Simulation summary

Rb₃CmSb₂O₆ [P-3m1, no. 164] was studied in r²SCAN, where its cell volume per atom equals 20.9 A^3/atom.
AlIrBr₆ [C2, no. 5] was studied in r2SCAN+rVV10, where its cell volume per atom equals 26.5 A^3/atom.
Ba₂Ag₃Zn [Fmmm, no. 69] was studied in r²SCAN, where its cell volume per atom equals 29.4 A^3/atom.
Within r2SCAN+rVV10, Rb₃VS₄ [Pnma, no. 62] is found to have a cell volume per atom of 29.8 A^3/atom. In the lab, it shows a volume of 29.94 Å³/atom (153 K, diffraction).
Within r2SCAN+rVV10, TbSeI [Pmmn, no. 59] is found to have a cell volume per atom of 35.2 A^3/atom.
Within r²SCAN, CoIr₅ [P-62m, no. 189] is found to have a cell volume per atom of 13.8 A^3/atom.
Within r²SCAN, Y₄AuAl₁₂ [Im-3m, no. 229] is found to have a cell volume per atom of 19.1 A^3/atom.
Within r²SCAN, V₄Rh₅In [P4/mmm, no. 123] is found to have a cell volume per atom of 14.2 A^3/atom.
Y8CoGa2 [C2/m] was studied in r²SCAN, where its cell volume per atom equals 26.7 A^3/atom.
Within r2SCAN+U+rVV10, FeC₂O₄·2H₂O [C2/c, no. 15] is found to have a cell volume per atom of 9.1 A^3/atom. Experimentally, it has a volume of 9.96 Å³/atom (diffraction).
Mg₃Sn(CO₃)₄ [R32, no. 155] was studied in r²SCAN, where its cell volume per atom equals 10.4 A^3/atom.
AcMoO₃ [Imma, no. 74] was studied in r2SCAN+U, where its cell volume per atom equals 14.0 A^3/atom.
Ca₂GaGeAs [P2₁/m, no. 11] was studied in r2SCAN+rVV10, where its cell volume per atom equals 25.5 A^3/atom.
Within r²SCAN, Nb₃C₂S [P6₃/mmc, no. 194] is found to have a cell volume per atom of 12.7 A^3/atom.
Within r²SCAN, Gd₄Zr₃O₁₂ [P-1, no. 2] is found to have a cell volume per atom of 13.6 A^3/atom.
Ca₂YMg₅ [I4/mmm, no. 139] was studied in r²SCAN, where its cell volume per atom equals 27.9 A^3/atom.